Simulation summary

crystal & space group & system & theory & atomic volume [Å3/atom] & observed \\
\hline
Ge₂Bi₂Te₅ & Cm & - & HSE06 & 33.0 & - \\
TaC & P6₃/mmc & NiAs-type starting geometry & PET-MAD-S 1.6 (machine-learned potential) & 11.7 & TaC (Fm-3m): volume = 11.04 Å³/atom (diffraction) \\
Ag₄MgP₂ & P4₂/mnm & - & MACE-MPA-0 (machine-learned potential) & 19.1 & - \\
Pd₂PtFe & P3m1 & ferromagnetic alignment & PBEsol & 14.0 & - \\
Cu₂Pt₂Co & P3̄m1 & +1.2% axial strain in the [0001] direction & PBEsol & 13.0 & - \\
Cu₄CoNb & F4̄3m & (001)-plane biaxial strain: +3% & HSE06 & 12.8 & - \\
RbCs₃OI₂ & Immm & - & PET-OMat-S (machine-learned potential) & 47.5 & - \\
Ru₂BaGe₂ & Fddd & (010)-plane biaxial strain: -1.5% & PBEsol & 20.7 & - \\